First-principles data

| Compound | Symmetry | System | Functional | Remark | Result | lab value |
|---|---|---|---|---|---|---|
| NiRhCo | No. 156 | - | SevenNet-0 (machine-learned potential) | - | energy of formation 0.08 eV/atom | - |
| Sc2PbSnO6 | No. 31 | - | PBE | - | hole mass (harmonic mean over directions) 1.650 m_e | - |
| NaLiTe2 | No. 194 | -0.75% equibiaxial strain in (0001) | PBEsol | - | volume 27.1 Å³/atom | - |
| MgO | P63mc | - | LDA | - | hole mass (harmonic mean over directions) 0.942 m_e | - |
| yavapaiite-type BaSnP2O8 | - | - | MACE-MPA-0 (machine-learned potential) | - | volume 14.9 Å³/atom | volume = 14.13 Å³/atom (293 K, diffraction) |
| LiCuBi2S6 | R3 | +2.4% biaxial strain in the (0001) plane | PBE | - | calculated band gap 0.00 eV | - |
| Ti2Si3C5 | P3m1 | on the lattice of Hf2Si3C5 | r2SCAN | - | mean distance to the nearest neighbour 1.981 Å; mean distance from the Ti site to its 4 nearest neighbours 2.063 Å | - |
| Na2GeO2 | P212121 | on the lattice of Na2SnO2 | SevenNet-l3i5+D3(BJ) (machine-learned potential) | - | bulk modulus 26 GPa | - |
| MgCdZn2S4 | No. 156 | +1.5% strain applied along the [11-20] axis | PBE+D3(BJ)+U | - | volume 21.2 Å³/atom | - |
| SnTeSeO8 | P3m1 | on the lattice of SnMoTeO8 | PBE+D3(BJ) | - | mean distance to the nearest neighbour 1.772 Å; mean distance from the Se site to its 4 nearest neighbours 1.676 Å | - |
| CuAu-I-type Ga2AsSb | - | - | PBEsol | - | bulk modulus 59 GPa | - |
| CaSn3O4 | No. 8 | at p = 2 GPa | rev-vdW-DF2 | - | volume 16.4 Å³/atom | - |
| GeCdSeTe | No. 187 | keeping the GeZnSeTe lattice | r2SCAN+rVV10 | - | density of states within about 0.2 eV of the Fermi level 0.513 states/eV per atom | - |
| HfOS | No. 198 | - | PBE0@PBE | - | calculated smallest direct gap 5.563 eV | - |
| Li2CoGeO4 | No. 10 | - | rigid-ion Morse (force field) | - | volume 9.0 Å³/atom | - |
| W4S7Te | No. 156 | +1.5% strain applied along the [11-20] axis | PET-OMAD-S+D3(BJ) (machine-learned potential) | - | volume 17.4 Å³/atom | - |
| WMoS3Se | - | 2D sheet, in-plane uniaxial ε = +1.6%, ⊥ shortest lattice translation | LDA | - | hole mass (harmonic mean over directions) 2.713 m_e | - |
| zinc-blende FeN | - | +1.6% strain applied along the [110] axis | PBEsol | - | volume 9.1 Å³/atom | unstrained FeN (F-43m): volume = 9.99 Å³/atom (diffraction) |
| cubic BaZrO3 | Pm-3m | at 4.5 GPa | PBE | - | calculated band gap 3.24 eV | BaZrO3 (Pm-3m) at ambient pressure: band gap = 4.93 eV (powder, diffuse reflectance) |
| MnCoNiGe | No. 216 | keeping the MnRhNiGe lattice | PBEsol | - | net moment 1.24 μB/atom | unstrained MnCoNiGe (alloy, Fm-3m): saturation moment per atom = 1.025 μB (5 K, magnetisation isotherm to 50 kOe) |
| Mg2Zn3O5 | No. 119 | - | PBE | - | energy of formation -1.92 eV/atom | - |
| Ba2OsGaO6 | No. 225 | - | LDA | not the ground state | net moment 0.20 μB/atom | - |
| Li2TaNbO6 | R3 | -3% uniaxial strain along [0001] | HSE06@PBE | - | calculated smallest direct gap 5.580 eV | - |
| ZrSnS2Se2 | - | 2D sheet, +2% in-plane biaxial strain | PET-MAD-S 1.6 (machine-learned potential) | - | energy relative to the unstrained cell 8.244 meV/atom; mean in-plane stress, positive in tension 1.555 N/m | - |